DFT results

| Crystal | Space group | System | lab value | Functional | Result |
|---|---|---|---|---|---|
| Fe₄CuNi₂ | R3̄m, No. 166 | - | - | PET-OMat-S (machine-learned potential) | lowest zone-centre optic mode frequency (negative when imaginary) 105.8 cm^-1 |
| CSi3 | P-4m2 | - | - | GFN1-xTB (tight binding) | single-crystal elastic constant C44 89.30 GPa |
| spinel cobalt(II,III) sulfide | - | (001) in-plane biaxial strain of +2.25% | - | MACE-MPA-0 (machine-learned potential) | E_strain 9.262 meV atom⁻¹; half-trace of the in-plane stress tensor (compression negative) 4.406 GPa |
| hcp yttrium | P6₃/mmc, No. 194 | pressurized to 3 GPa | Y (P63/mmc) at ambient pressure: volume 33.01 Å³/atom (diffraction) | GGA-PBE | atomic volume 30.7 Å^3/atom |
| MgHgZnTe₃ | C222, No. 21 | - | - | SevenNet-l3i5+D3(BJ) (machine-learned potential) | bulk modulus B 41 GPa |
| Sn₂SiGe₇C₁₀ | C2, No. 5 | strained +1.5% in shear between [100] and [001] | - | GFN1-xTB (tight binding) | hole effective mass (harmonic mean over directions) 0.576 m_0; E_strain 1.190 meV atom⁻¹; σ_shear 2.046 GPa |
| SnCdSe₂ | R3̄m, No. 166 | - | - | GGA-PBEsol | E_f -0.45 eV atom⁻¹ |
| TlAuSnF₆ | P3m1, No. 156 | - | - | HSE06@PBE | theoretical energy gap 3.36 eV |
| 1T-TiTe2 | P-3m1 | - | - | optB88-vdW | DOS within ~0.2 eV of EF 0.448 states/eV per atom; mean magnitude of the group velocity on the Fermi surface 3.698 10⁵ m/s |
| MnAu₂ | I4/mmm, No. 139 | (001) biaxial strain, ε∥ = +2.4%, ε⊥ = 0 | unstrained MnAu2 (tetragonal, I4/mmm): ordered moment 3.04 μB (for Mn, 290 K) | vdW-DF-cx | DOS within ~0.2 eV of EF 0.333 states/eV per atom; mean magnitude of the group velocity on the Fermi surface 7.881 10⁵ m/s; spin polarization near the Fermi level -8.04 %; largest on-site spin moment 3.925 μB; E_strain 18.71 meV atom⁻¹; half-trace of the in-plane stress tensor (compression negative) 7.274 GPa |
| CoPtPd₂Si₄ | Pm, No. 6 | +2% strain applied along the [010] axis | - | GGA-PBEsol | a-axis lattice constant 5.399 Å; length of lattice vector b 3.487 Å; c-axis lattice parameter 5.889 Å; crystallographic density Dx 8.675 g/cc; average nearest-neighbor distance 2.354 Å; d_min(Si–first shell) 2.306 Å |
| MoSe2 | - | sheet | - | GGA-PBEsol | ionization potential (IP) 5.35 eV |